Simulation summary

Task: estimate the PET-OMat-S+D3(BJ) (machine-learned potential) result for a freestanding sheet of Ga4S3Se [C2/m, no. 12] (layer count 1).
Answer: energy of formation -0.6 eV per atom

Q: What does MS0 give for Pt5ZnAs [P4/mmm]?
A: The density of states within about 0.4 eV of the Fermi level is 0.446 states/eV per atom.

Task: estimate the HISS result for a (001) slab of AuBiO2 [P2_1/m, no. 11] (11.8 Å thick layer).
Answer: computed band gap 2.6 eV

Task: estimate the r2SCAN result for Sr2In3 [Fdd2].
Answer: lattice constant a 11.42 Å, lattice constant b 16.74 Å and lattice constant c 6.702 Å

Q: What does PET-OMAD-S (machine-learned potential) give for BiSb [R3m]?
A: The energy of mixing from Bi and Sb in the R-3m structure is -8.834 meV/atom.

Q: What does PBEsol+DMFT give for the neutral tantalum vacancy (VTa) in CrFeTa2 [Fm-3m, no. 225] (supercell of 32 atoms)?
A: The largest lasting moment of a d shell in the paramagnet is 0.372 μB and the largest instantaneous moment of a d shell is 1.865 μB.

Q: What does v2-sregTM give for a neutral boron interstitial defect (B_i) in CaNSnY2 [P4/mmm, no. 123] (supercell of 30 atoms)?
A: The density of states within about 0.4 eV of the Fermi level is 0.335 states/eV per atom.

Q: What does LDA give for Cl6CsNaRbY [F-43m, no. 216]?
A: The shear modulus (Hill average) is 13.99 GPa, the Young's modulus (Hill average) is 36.04 GPa, the highest zone-centre vibration of the computed cell is 309.6 cm⁻¹, the Poisson's ratio (Hill average) is 0.288, the longitudinal speed of sound in a polycrystal is 3.799 km/s and the transverse speed of sound in a polycrystal is 2.073 km/s.

Q: What does r2SCAN give for ζ′-Au5Sn?
A: The lattice constant a is 5.103 Å and the lattice constant c is 14.67 Å.
Experiment gives Au5Sn (R32) a = 5.092, c = 14.333 Å (diffraction).

Q: What does r2SCAN give for a (11-20) slab of BiKSTe [R3m, no. 160] (6.4 Å thick layer)?
A: The ionization potential is 4.5 eV.

Task: estimate the rev-vdW-DF2 result for a (001) slab of Au2Ga4Sc3 [C2/m, no. 12] (21.9 Å thick layer) (remark: doubtful: it includes the strain energy of another functional's geometry).
Answer: surface energy 1.2 J/m²

Q: What does HSE06 give for Ag2CuInSe4Ti [P-42m, no. 111]?
A: The volume is 27 Å³ per atom.

Task: estimate the rev-vdW-DF2 result for O8SeTe3 [Pm, no. 6].
Answer: onset of strong absorption (10 per μm) 3.397 eV, reflectance at 589 nm 19.20 %, refractive index at 589 nm 2.559, extinction coefficient at 589 nm 0.000, refractive index at 193 nm 1.831 and extinction coefficient at 193 nm 1.713

Task: estimate the PBEsol result for the neutral sulfur vacancy (VS) (next to 1 Ta and 2 W) in a sheet of S8SnTaW2 (supercell of 36 atoms).
Answer: density of states within about 0.4 eV of the Fermi level 0.362 states/eV per atom

Q: What does PBEsol give for Ag3Au2 [R-3m, no. 166]?
A: The lowest optical phonon at the zone centre (negative if imaginary) is 36.04 cm⁻¹.

Q: What does r2SCAN give for a neutral Zn vacancy in BaAuZn2Ge [I4mm] (25-atom cell, from the pure elements)?
A: The defect formation energy is 0.7 eV.